DFT results

| Formula | Space group | System | Functional | Volume [Å³ per atom] | experiment |
|---|---|---|---|---|---|
| hexagonal LiPt intermetallic | P-6m2, hexagonal | - | DFT-PBEsol | 13.6 | volume = 13.62 Å³/atom (diffraction) |
| monoclinic SnIn intermetallic | C2/m, monoclinic | - | MACE-MPA-0 (machine-learned potential) | 27.4 | - |
| rhombohedral lithium vanadium bismuth oxide (Li2VBiO6) | R3, rhombohedral | (0001) in-plane biaxial strain of +1% | DFT-PBEsol | 11.2 | - |
| tetragonal WFe2Al intermetallic | I4/mmm, tetragonal | - | DFT-PBE | 12.7 | - |
| cubic manganese cobalt sulfide (MnCoS) | F-43m, cubic | - | SevenNet-l3i5 (machine-learned potential) | 13.4 | - |
| monoclinic ordered Ge1.5Si1.5N4 | Pm, monoclinic | - | PET-OMat-S (machine-learned potential) | 11.6 | - |
| rhombohedral magnesium zinc oxide (Mg4Zn3O7) | R-3m, rhombohedral | (0001) in-plane biaxial strain of +1.2% | MACE-MPA-0 (machine-learned potential) | 10.1 | - |
| monoclinic MoSSe | Cm, monoclinic | P = 1.5 GPa | PET-OMAD-S+D3(BJ) (machine-learned potential) | 17.1 | - |